## LuTiSO6 [P312]
MACE-MPA-0 (machine-learned potential) results
G_Hill: 73.26 GPa
Hill-averaged Young's modulus: 189.8 GPa
single-crystal elastic constant C11: 270.6 GPa
single-crystal elastic constant C12: 98.02 GPa
single-crystal elastic constant C13: 105.5 GPa
single-crystal elastic constant C33: 234.9 GPa

## Pt2CoNiSi8 [R3m]
SevenNet-l3i5 (machine-learned potential) results
G_Hill: 19.51 GPa
Hill-averaged Young's modulus: 56.19 GPa
single-crystal elastic constant C11: 184.3 GPa
single-crystal elastic constant C12: 129.7 GPa
single-crystal elastic constant C13: 144.3 GPa
single-crystal elastic constant C33: 209.6 GPa

## MnVAsP [P3m1]
SevenNet-l3i5 (machine-learned potential) results
G_Hill: 53.27 GPa
Hill-averaged Young's modulus: 143.4 GPa
single-crystal elastic constant C11: 181.8 GPa
single-crystal elastic constant C12: 112.7 GPa
single-crystal elastic constant C13: 160.8 GPa
single-crystal elastic constant C33: 264.1 GPa

## GaSc3N4 [Cmmm]
DFT (PBE) results
G_Hill: 125.0 GPa
Hill-averaged Young's modulus: 309.0 GPa
Poisson's ratio (Hill): 0.236
longitudinal wave velocity of the polycrystalline aggregate: 8.619 km/s
polycrystalline transverse sound velocity: 5.067 km/s

## ScInN2 [P3m1]
DFT (PBEsol) results
G_Hill: 46.82 GPa
Hill-averaged Young's modulus: 126.3 GPa
single-crystal elastic constant C11: 224.4 GPa
single-crystal elastic constant C12: 124.1 GPa
single-crystal elastic constant C13: 106.7 GPa

## SnPbGe2 [R3m]
PET-OMat-S (machine-learned potential) results
G_Hill: 22.46 GPa
Hill-averaged Young's modulus: 56.79 GPa
single-crystal elastic constant C11: 74.87 GPa
single-crystal elastic constant C12: 25.53 GPa
single-crystal elastic constant C13: 20.35 GPa
single-crystal elastic constant C33: 79.37 GPa

## Cs2AuPI6 [P4/mmm]
MACE-MPA-0 (machine-learned potential) results
G_Hill: 9.39 GPa
Hill-averaged Young's modulus: 23.86 GPa
single-crystal elastic constant C11: 51.03 GPa
single-crystal elastic constant C12: 16.02 GPa
single-crystal elastic constant C13: 8.70 GPa
single-crystal elastic constant C33: 15.56 GPa

## SnGe4 [R3m]
MACE-MPA-0 (machine-learned potential) results
G_Hill: 29.44 GPa
Hill-averaged Young's modulus: 76.37 GPa
single-crystal elastic constant C11: 104.8 GPa
single-crystal elastic constant C12: 42.85 GPa
single-crystal elastic constant C13: 38.16 GPa
single-crystal elastic constant C33: 116.9 GPa

## α-germanium selenide [Pnma]
rev-vdW-DF2 results
G_Hill: 18.52 GPa
Hill-averaged Young's modulus: 45.39 GPa
Poisson's ratio (Hill): 0.225

## Ge2CO6 [C2], on the lattice of Si2CO6
MACE-MPA-0 (machine-learned potential) results
G_Hill: 40.11 GPa
Hill-averaged Young's modulus: 107.3 GPa
Poisson's ratio (Hill): 0.338
longitudinal wave velocity of the polycrystalline aggregate: 6.133 km/s
polycrystalline transverse sound velocity: 3.034 km/s
elastic Debye temperature θD: 459.8 K

## wurtzite AlSb [P63mc]
SCAN results
G_Hill: 31.88 GPa
Hill-averaged Young's modulus: 80.43 GPa
single-crystal elastic constant C11: 103.2 GPa
single-crystal elastic constant C12: 37.59 GPa
single-crystal elastic constant C13: 26.26 GPa
measured: AlSb (F-43m): shear modulus 31.9 GPa; AlSb (zincblende, F-43m): Young's modulus 79.4 GPa (isotropic polycrystal average)

## ZrTiS4 [P-3m1]
DFT (LDA) results
G_Hill: 35.16 GPa
Hill-averaged Young's modulus: 84.16 GPa
single-crystal elastic constant C11: 148.5 GPa
single-crystal elastic constant C12: 30.14 GPa
single-crystal elastic constant C13: 10.29 GPa
single-crystal elastic constant C33: 61.75 GPa

## 1T-platinum disulfide, cell parameters taken from PtSe2
optB88-vdW results
G_Hill: 22.00 GPa
Hill-averaged Young's modulus: 47.97 GPa
single-crystal elastic constant C11: 136.3 GPa
single-crystal elastic constant C12: 16.77 GPa
single-crystal elastic constant C13: 1.69 GPa

## Mg2In2O5 [P63/mmc]
DFT (PBE) results
G_Hill: 43.80 GPa
Hill-averaged Young's modulus: 117.8 GPa
single-crystal elastic constant C11: 198.8 GPa
single-crystal elastic constant C12: 131.9 GPa
single-crystal elastic constant C13: 73.84 GPa

## YScN2 [P4/mmm]
DFT (PBE) results
G_Hill: 132.7 GPa
Hill-averaged Young's modulus: 317.2 GPa
single-crystal elastic constant C11: 351.4 GPa
single-crystal elastic constant C12: 78.14 GPa
single-crystal elastic constant C13: 89.55 GPa
single-crystal elastic constant C33: 346.4 GPa

## NaAgH2O2 [Pma2]
DFT (PBEsol) results
G_Hill: 13.94 GPa
Hill-averaged Young's modulus: 36.86 GPa
Poisson's ratio (Hill): 0.322
longitudinal wave velocity of the polycrystalline aggregate: 3.441 km/s
polycrystalline transverse sound velocity: 1.763 km/s

## SnNiTe2 [R-3m]
PET-OMat-S (machine-learned potential) results
G_Hill: 22.76 GPa
Hill-averaged Young's modulus: 60.54 GPa
single-crystal elastic constant C11: 96.23 GPa
single-crystal elastic constant C12: 35.04 GPa
single-crystal elastic constant C13: 50.41 GPa
single-crystal elastic constant C33: 71.11 GPa

## CdZnSc4O8 [F-43m]
MACE-MPA-0 (machine-learned potential) results
G_Hill: 58.04 GPa
Hill-averaged Young's modulus: 153.5 GPa
single-crystal elastic constant C11: 195.0 GPa
single-crystal elastic constant C12: 118.4 GPa
single-crystal elastic constant C44: 76.71 GPa
Poisson's ratio (Hill): 0.322

## Cu2GaBS4 [I-4]
PET-OMAD-S (machine-learned potential) results
G_Hill: 45.68 GPa
Hill-averaged Young's modulus: 118.8 GPa
single-crystal elastic constant C11: 138.1 GPa
single-crystal elastic constant C12: 79.86 GPa
single-crystal elastic constant C13: 79.53 GPa
single-crystal elastic constant C33: 140.5 GPa

## AlN [Fm-3m], on the lattice of TiN
MACE-MPA-0 (machine-learned potential) results
G_Hill: 122.9 GPa
Hill-averaged Young's modulus: 285.1 GPa
single-crystal elastic constant C11: 202.2 GPa
single-crystal elastic constant C12: 108.7 GPa
single-crystal elastic constant C44: 229.3 GPa
measured: unstrained AlN (P63mc): shear modulus 131 GPa (ceramic, average over several tests, plate impact tests), Young's modulus 320 GPa (ceramic)

## Y2ScInN4 [P2/m]
DFT (r2SCAN) results
G_Hill: 112.5 GPa
Hill-averaged Young's modulus: 279.4 GPa
Poisson's ratio (Hill): 0.242
longitudinal wave velocity of the polycrystalline aggregate: 7.348 km/s
polycrystalline transverse sound velocity: 4.290 km/s

## HfSnSSe3 [P3m1]
SevenNet-l3i5+D3(BJ) (machine-learned potential) results
G_Hill: 18.88 GPa
Hill-averaged Young's modulus: 48.35 GPa
single-crystal elastic constant C11: 104.5 GPa
single-crystal elastic constant C12: 37.79 GPa
single-crystal elastic constant C13: 16.25 GPa
single-crystal elastic constant C33: 35.64 GPa

## ZnZrH6 [R-3m]
PET-OMAD-S (machine-learned potential) results
G_Hill: 32.06 GPa
Hill-averaged Young's modulus: 86.65 GPa
single-crystal elastic constant C11: 177.9 GPa
single-crystal elastic constant C12: 59.98 GPa
single-crystal elastic constant C13: 59.28 GPa
single-crystal elastic constant C33: 161.2 GPa

## MgCd4S4Se [R3m]
PET-OMat-S (machine-learned potential) results
G_Hill: 17.14 GPa
Hill-averaged Young's modulus: 46.27 GPa
single-crystal elastic constant C11: 75.49 GPa
single-crystal elastic constant C12: 42.27 GPa
single-crystal elastic constant C13: 35.47 GPa
single-crystal elastic constant C33: 84.90 GPa